Calculated properties

ZnSiCl6 (P-3) by r2SCAN meta-GGA -> electron band mass 1.40 m_0
rutile SnO2, biaxial ε∥ = +2%, (001) plane by rigid-ion Morse (force field) -> atomic volume 12.3 Å³ per atom; vs experiment: unstrained SnO2 (P42/mnm): volume 11.91 Å³/atom (diffraction)
rhombohedral MgRb2C2O6 (R-3m, No. 166) by DFT (PBEsol) -> electron band mass 1.22 m_0
monoclinic NbTaAgLiO6 (C2, No. 5) by optB88-vdW -> hole eff. mass (directional harmonic avg.) 2.321 m_0
KI (P63/mmc), at 1 GPa by MACE-MPA-0 (machine-learned potential) -> atomic volume 43.3 Å³ per atom; vs experiment: KI (Fm-3m) at ambient pressure: volume 43.78 Å³/atom (diffraction)
β-Si3N4 (P63/m, No. 176), under 16 GPa pressure by DFT (PBEsol) -> atomic volume 9.9 Å³ per atom; vs experiment: Si3N4 (P63/m) at ambient pressure: volume 10.40 Å³/atom (295 K, diffraction)
ScSbSe2Te, nanosheet, both in-plane lattice constants changed by +0.5% by rSCAN (remark: doubtful) -> electron affinity χ 5.01 eV
sudburyite (PdSb), biaxial ε∥ = +3%, (10-10) plane by revTPSS -> theoretical band gap 0.00 eV; vs experiment: unstrained PdSb (B8_1, P63/mmc): band gap 0 eV (a metal, no gap)
HfTi2GeO8 (P2/m) by r2SCAN meta-GGA -> theoretical band gap 2.09 eV
monoclinic CoRu2PtSi4 (Pm, No. 6) by DFT (PBEsol) -> near-Fermi-level density of states (DOS, window half-width ≈ 0.2 eV) 0.296 states/eV per atom, spin polarisation in the vicinity of the Fermi level -5.13 %, largest on-site spin moment 0.224 Bohr magnetons
monoclinic TaLaO4, under uniaxial strain of +1% in the [010] direction by r2SCAN meta-GGA -> hole eff. mass (directional harmonic avg.) 2.087 m_0, E(ε) − E(0) 0.820 meV atom⁻¹, uniaxial stress (+ tensile, − compressive) 2.104 GPa
monoclinic SnGe2Si (Cm, No. 8), ordered, space group R3m, 25% unlike pairs by DFT-LDA -> near-Fermi-level density of states (DOS, window half-width ≈ 0.4 eV) 0.047 states/eV per atom, energy difference ΔE with respect to the Cm arrangement having 62% dissimilar-atom pairs 17.62 meV atom⁻¹
tetragonal Ni2Co3Si10 (I4/mmm, No. 139) by r2SCAN meta-GGA -> lattice parameter a 3.765 Å, c-axis length 26.66 Å, ρ 5.052 g cm⁻³, average nearest-neighbor distance 2.295 Å
β-Sc3LaB4O12 by HSE06 hybrid DFT -> theoretical band gap 6.52 eV
orthorhombic NbHfZrN3 (Imm2, No. 44) by DFT (PBE) -> near-Fermi-level density of states (DOS, window half-width ≈ 0.2 eV) 0.319 states/eV per atom
SbNbSe4, sheet, +1.5% biaxial strain in its plane by RPBE -> work function Φ 5.30 eV